Computed values

Within HSE06, intermetallic La2Co17 in R-3m is found to have a net moment of 1.62 μB per atom.

Within PET-MAD-S 1.6 (machine-learned potential), Rb2PtF5 in P4/mmm is found to have an energy of formation of -2.33 eV per atom.

rock-salt LaN in Fm-3m (at 6 GPa) was studied in PBEsol, where its volume equals 17.4 Å³ per atom. When LaN (Fm-3m) at ambient pressure is measured, the volume is 18.50 Å³/atom (diffraction).

the calcium cobalt zinc oxide Ca2CoZnO6 in C2/m was studied in HSE06, where its largest spin moment on one atom equals 2.326 μB.

Mg5PdIn2 in I4/mmm was studied in HSE03, where its calculated band gap equals 0.00 eV.

Within rev-vdW-DF2, TaW3S5Te3 in P3m1 (-1.5% biaxial strain in the (0001) plane) is found to have a density of states within about 0.4 eV of the Fermi level of 0.256 states/eV per atom, an energy relative to the unstrained cell of 6.877 meV/atom and a mean in-plane stress, positive in tension of -3.558 GPa.

the indium gold antimonide InAu2Sb in P4/mmm was studied in rMGGAC, where its density of states within about 0.2 eV of the Fermi level equals 0.384 states/eV per atom and its mean Fermi velocity equals 10.61 10⁵ m/s.

Within r2SCAN, Zr3Pt2Si4 in C2/m (+0.75% biaxial strain in the (010) plane) is found to have a reflectance at 589 nm of 53.40 %, a refractive index at 589 nm of 3.401, an extinction coefficient at 589 nm of 3.134, a refractive index at 193 nm of 1.992 and an extinction coefficient at 193 nm of 2.267.